Simulation summary

PBEsol gives gadolinium sulfofluoride (GdSF) (space group P4/nmm) a largest local spin magnetic moment μ_spin of 6.786 μ_B.
r²SCAN gives TiMnFe2Ir2Al2 (space group P-4m2) (P-4m2 ordering, 67% unlike pairs) a largest local spin magnetic moment μ_spin of 3.380 μ_B.
optB88-vdW gives potassium pentachlorooxomolybdate(V) (K2MoOCl5) (space group I4mm) a largest local spin magnetic moment μ_spin of 0.811 μ_B.
PBE+U predicts that InFeTiO5 (space group P-1) has a largest local spin magnetic moment μ_spin of 4.260 μ_B.
r2SCAN+rVV10 gives CaVI4 (space group P2/m) a largest local spin magnetic moment μ_spin of 2.661 μ_B.
PBEsol predicts that Fe4Ni3 (space group I4/mmm) (-2.4% uniaxial strain along [001]) has a largest local spin magnetic moment μ_spin of 2.387 μ_B, an energy relative to the unstrained structure of 4.624 meV per atom and a σ_uniaxial (tensile > 0) of -5.243 GPa.
HSE12s predicts that Rb3CrTe4 (space group I-43m) (-1.5% (001) biaxial strain) has a largest local spin magnetic moment μ_spin of 3.266 μ_B.
LAK gives tetragonal copper nitroprusside (FeCuC5N6O) a largest local spin magnetic moment μ_spin of 0.737 μ_B.
HSE06 predicts that Cu2MoCl6 (space group R-3) has a largest local spin magnetic moment μ_spin of 1.783 μ_B.
PBEsol predicts that CoPt2Pd (space group P4/mmm) (spin spiral, turn angle 90°) has a largest local spin magnetic moment μ_spin of 1.791 μ_B and a mean density of states in a window of roughly ±0.4 eV centred on E_F of 1.423 states/eV per atom.
r2SCANh gives perovskite RbUO3 a largest local spin magnetic moment μ_spin of 0.891 μ_B. When RbUO3 (Pm-3m) is measured, the ordered moment is 0.2 μB (for U, low-temperature neutron powder diffraction).
LDA gives CoCrRhSe4 (space group Cm) (magnetic ordering: UUD) a largest local spin magnetic moment μ_spin of 2.393 μ_B and an E − E(FM start) of 2.212 meV per Cr atom.
r²SCAN gives KNaPuCl6 (space group Cm) (under biaxial strain of +3% in the (001) plane, other dimensions fixed) a largest local spin magnetic moment μ_spin of 4.331 μ_B.
HSE06 predicts that CuCrTe2 (space group R-3m) (P = 2 GPa) has a largest local spin magnetic moment μ_spin of 3.323 μ_B.
r²SCAN predicts that FeNO4 (space group C2) has a largest local spin magnetic moment μ_spin of 3.964 μ_B.
r²SCAN predicts that Pu2SOCl2 (space group P-4m2) has a largest local spin magnetic moment μ_spin of 5.052 μ_B.
HSE06 predicts that MnRuCl6 (space group C2/m) (constrained to the MnRuBr6 lattice) has a largest local spin magnetic moment μ_spin of 4.590 μ_B.
rVV10 predicts that Na2OsCl6 (space group R-3) (under biaxial strain of -1.5% in the (0001) plane, other dimensions fixed) has a largest local spin magnetic moment μ_spin of 1.263 μ_B, an energy relative to the unstrained structure of 1.888 meV per atom and an average in-plane stress (σ_xx + σ_yy)/2 (tensile > 0) of -0.906 GPa.
mBJ predicts that MnZnGa4O8 (space group F-43m) (+2% (111) biaxial strain) has a largest local spin magnetic moment μ_spin of 4.497 μ_B.
HSE06 gives CoPtNi2 (space group I-4m2) a largest local spin magnetic moment μ_spin of 2.255 μ_B.
MS2 predicts that MnNiCl6 (space group P-31m) has a largest local spin magnetic moment μ_spin of 2.809 μ_B.
HSE06 gives Au2Ni2TeO6 (space group C2/m) (remark: not the ground state) a largest local spin magnetic moment μ_spin of 1.720 μ_B.
HSEsol gives thulium oxide selenide (Tm2O2Se) (space group P-3m1) a largest local spin magnetic moment μ_spin of 1.974 μ_B.
HSE06 gives SrReTeO6 (space group P312) a largest local spin magnetic moment μ_spin of 0.709 μ_B.